First-principles data

According to HSE, Mn2Ni5Sb (I4/mmm) (remark: doubtful: the run may have ended in a false, metastable or unconverged electronic or spin state) has a cell volume per atom of 12.9 Å³ per atom.

At the LDA level, Ba2Li6In (P-3m1) (-1.5% uniaxial strain along [0001]) shows a cell volume per atom of 26.2 Å³ per atom.

According to MACE-MPA-0 (machine-learned potential), Mg2HfGeO6 (R3) (R3 order with 100% unlike pairs) has a cell volume per atom of 10.8 Å³ per atom.

At the r²SCAN level, rock-salt KBr (Fm-3m) (uniaxial strain ∥ [111]: -3%) shows a cell volume per atom of 35.4 Å³ per atom. Experiment gives unstrained KBr (Fm-3m) a volume of 35.69 Å³/atom (diffraction).

At the rMS-RPBEl level, GaMnPdHf (F-43m) shows a cell volume per atom of 14.9 Å³ per atom.

At the r²SCAN level, ZnBeSeTe (Ima2) shows a cell volume per atom of 22.7 Å³ per atom.

According to GGA-PBEsol, Cd3S2Te (Cm) (+4.5% (001) biaxial strain) has a cell volume per atom of 29.1 Å³ per atom.

According to HISS, Ti2ZrRuN4 (P-6m2) has a cell volume per atom of 10.4 Å³ per atom.

According to rev-vdW-DF2, Al2TeSe (P3m1) has a cell volume per atom of 28.1 Å³ per atom.

According to MACE-MPA-0 (machine-learned potential), CrSi (P21/c) (uniaxial strain ∥ [100]: -3%) has a cell volume per atom of 12.1 Å³ per atom. Experimentally, unstrained CrSi (P213) has a volume of 12.33 Å³/atom (diffraction).

According to GGA-PBEsol, AlZn2NO2 (Cmc21) has a cell volume per atom of 11.3 Å³ per atom.

According to MACE-MPA-0 (machine-learned potential), Ru3Cd2O8 (C2/m) has a cell volume per atom of 12.6 Å³ per atom.